epsilon-TiH2 (space group I4/mmm), at 12 GPa; r2SCAN+rVV10; density of states within about 0.2 eV of the Fermi level 0.259 states/eV per atom; mean Fermi velocity 3.193 10⁵ m/s
Re (space group Fm-3m); LDA (VWN)+SOC; density of states within about 0.2 eV of the Fermi level 0.840 states/eV per atom; mean Fermi velocity 7.173 10⁵ m/s
rock-salt zirconium carbide (space group Fm-3m), +3.38% [110]/[001] shear strain; DFT-PBEsol; electron-phonon coupling constant λ 0.171; electrons' mean free path at 300 K 22.29 nm
tetragonal CaRu2P2 (space group I4/mmm); DFT-r2SCAN; calculated band gap 0.00 eV
rock-salt lead telluride (space group Fm-3m); revPBE; calculated band gap 0.98 eV; vs experiment: band gap 0.32 eV (rock salt, 300 K, earlier experiment)
tetragonal Ti2FeRe (space group P4/mmm); SCAN (remark: doubtful: it includes the strain energy of another functional's geometry); energy of mixing from TiRe and TiFe in the Pm-3m structure 35.84 meV/atom
rhombohedral InAlN2 (space group R3m), in the unit cell of GaAlN2; DFT-PBEsol; hole mass (harmonic mean over directions) 0.476 m_e
tetragonal Al4AsP3 (space group P-4m2); DFT-PBEsol; transverse speed of sound in a polycrystal 4.030 km/s; elastic Debye temperature 483.8 K
hexagonal Nb2CSi (space group P-6m2); DFT-r2SCAN; formation energy -0.36 eV per atom
graphite (carbon) (space group P63/mmc), -1% equibiaxial strain in (0001); rev-vdW-DF2; elastic constant C11 1143 GPa; elastic constant C12 226.1 GPa; elastic constant C13 2.12 GPa; elastic constant C33 44.07 GPa; elastic constant C44 -0.93 GPa; energy relative to the unstrained cell 7.574 meV/atom; vs experiment: unstrained C (graphite, P63/mmc): C11 1060 GPa (298 K, highly ordered pyrolytic graphite, in air), C12 180 GPa (single crystal, 293 K), C13 15 GPa (velocity of sound), C33 36.5 GPa (velocity of sound), C44 4 GPa (velocity of sound)
antiperovskite CdCNi3 (space group Pm-3m); PET-OMat-S (machine-learned potential); volume 11.5 Å³ per atom
NaCl-type strontium oxide; DFT-PBEsol; lattice constant a 5.134 Å; density 5.086 g/cm³; mean distance to the nearest neighbour 2.567 Å; mean distance from Sr to its 6 nearest neighbours 2.567 Å; vs experiment: a = 5.15 Å (rock salt), density 5.1 g/cm³ (cubic, 298 K)
wurtzite silicon carbide, P = 1.5 GPa; PET-MAD-S 1.6+D3(BJ) (machine-learned potential); lowest optical phonon at the zone centre (negative if imaginary) 261.2 cm⁻¹; mean lattice thermal conductivity at 300 K 524.6 W/(m K); lattice thermal conductivity across the c axis at 300 K 559.0 W/(m K); lattice thermal conductivity along the c axis at 300 K 455.8 W/(m K); mean lattice thermal conductivity at 300 K with a single isotope of each element 581.0 W/(m K); vs experiment: SiC (6H, P63mc) at ambient pressure: thermal conductivity 490 W/(m K) (single crystal, in the basal plane, 300 K, high purity), thermal conductivity 273 W/(m K) (single crystal, along c, 300 K, semi-insulating); SiC (phase not stated) at ambient pressure: thermal conductivity 4.9 W/(cm K) (300 K)
rock-salt boron phosphide; TPSS; density of states within about 0.2 eV of the Fermi level 0.379 states/eV per atom; mean Fermi velocity 11.10 10⁵ m/s
rhombohedral GaBP2 (space group R3m), +2% equibiaxial strain in (0001); PBE0@PBE; calculated smallest direct gap 2.546 eV
tetragonal TaRhCo2 (space group P4/mmm); DFT-r2SCAN; resistivity times mean free path, ρλ (in the basal plane) 11.16 10⁻¹⁶ Ω m²; resistivity times mean free path, ρλ (along c) 10.19 10⁻¹⁶ Ω m²
TiTaAg2 (space group P-6m2); DFT-PBEsol; volume 16.8 Å³ per atom
TiAlN (space group I-4m2); r2SCAN+SOC (remark: doubtful: it includes the strain energy of another functional's geometry); formation energy -0.86 eV per atom
L21 HfPd2Al, P = 16 GPa; DFT-PBEsol; bulk modulus 245 GPa
TiAgGa2 (space group I-4m2); PET-OMat-S (machine-learned potential); bulk modulus 92 GPa
tetragonal lanthanum dicarbide (space group I4/mmm); MACE-MPA-0 (machine-learned potential); volume 17.2 Å³ per atom; vs experiment: volume 16.95 Å³/atom (diffraction)
β-tin (space group I41/amd), +2.4% equibiaxial strain in (001); DFT-PBE; calculated band gap 0.00 eV; vs experiment: unstrained Sn (I41/amd): band gap 0 eV (a metal, no gap)
rock-salt SrS (space group Fm-3m), +3.6% biaxial strain in the (001) plane; DFT (LDA); calculated smallest direct gap 2.735 eV; vs experiment: unstrained SrS (NaCl structure, Fm-3m): smallest direct gap 4.83 eV (2 K, at X)
tetragonal Si2GeSn (space group P-4m2), -1.5% equibiaxial strain in (001); DFT-r2SCAN; energy relative to the unstrained cell 4.772 meV/atom; mean in-plane stress, positive in tension -2.100 GPa